Simulation summary

At the LDA level, Na9Si4 (Cmcm) (remark: doubtful: it includes the strain energy of another functional's geometry) shows a heat of formation of 0.08 eV per atom.
According to PBEsol, Sn$_{2}$AlCuO$_{6}$ (R3, rhombohedral) has a lattice constant a of 5.269 Å, a c-axis lattice parameter of 13.64 Å, a D$_{calc}$ of 6.438 g cm⁻³ and an average nearest-neighbor distance ⟨d$_{NN}$⟩ of 1.975 Å.
According to PET-OMat-S (machine-learned potential), Pt$_{3}$FeB$_{4}$ (Pm, monoclinic) has a wavenumber of the lowest-lying optical phonon at the Brillouin zone centre (negative if imaginary) of 72.37 cm^-1.
According to PBE+D3(BJ), TaYBr$_{2}$Cl$_{6}$ (P1, triclinic) (uniaxially strained by +1% along [001]) (remark: doubtful) has a hole effective mass (harmonic mean over directions) of 2.479 m0.
At the LAK level, AlBiPAs (P3m1, trigonal) shows a calculated E$_{g}$ of 0.35 eV.
At the PBEsol level, FeNiB2 (P21/m) (+1.5% uniaxial strain along [100]) shows a longest Fe–neighbour distance in the first coordination sphere of 2.166 Å and a ⟨ε$_{⊥}$⟩ of -0.503 %.
At the PET-MAD-S 1.6 (machine-learned potential) level, TaCu (R-3m) (+0.75% biaxial strain in the (0001) plane) shows an average volume per atom of 15.4 Å^3/atom.
At the PBEsol level, L12 Pt3Sn (Pm-3m) shows a DOS near E$_{F}$ (about ±0.2 eV) of 0.298 states/eV per atom and an average Fermi velocity of 3.082 10⁵ m/s.
According to HSE06@PBE, Ga$_{3}$InN$_{4}$ (P-4m2, tetragonal) (ε$_{biax}$ = +1.2% in the (001) plane) has a calculated E$_{g}$ of 2.00 eV. When Ga3InN4 (alloy, P63mc) is measured, the band gap is 2.55 eV (film, 105 nm, 295 K, optical transmission).
At the PBE+D2 level, AgSbPCl (Amm2, orthorhombic) (at 4.5 gigapascals) shows a DOS near E$_{F}$ (about ±0.2 eV) of 0.188 states/eV per atom.
According to PBEsol, Fe (Fm-3m, cubic) (remark: doubtful) has an average volume per atom of 9.8 Å^3/atom. Measurements on Fe (Im-3m) find a volume of 11.73 Å³/atom (diffraction).
According to SCAN, InAu$_{3}$Pd (P3m1, trigonal) (remark: doubtful: it includes the strain energy of another functional's geometry) has a heat of formation of -0.15 eV per atom.
At the vdW-DF-C09 level, MoWO$_{6}$ (Amm2, orthorhombic) (ε$_{biax}$ = -1.5% in the (001) plane) shows a calculated E$_{g}$ of 0.00 eV.
At the PBEsol level, Hf$_{3}$CN$_{2}$ (P-3m1, trigonal) shows a heat of formation of -1.70 eV per atom.
According to PBEsol, Ni$_{4}$GeSi$_{3}$ (Pm, monoclinic) (ε$_{biax}$ = -1.2% in the (001) plane) has an average volume per atom of 12.1 Å^3/atom.
According to PBEsol, MgGeSb2 (Pna21) has a lattice constant a of 7.605 Å, a cell parameter along the b axis of 9.012 Å, a c-axis lattice parameter of 7.289 Å, a D$_{calc}$ of 4.527 g cm⁻³, an average nearest-neighbor distance ⟨d$_{NN}$⟩ of 2.676 Å and a shortest Ge–neighbor distance in the first coordination shell of 2.631 Å.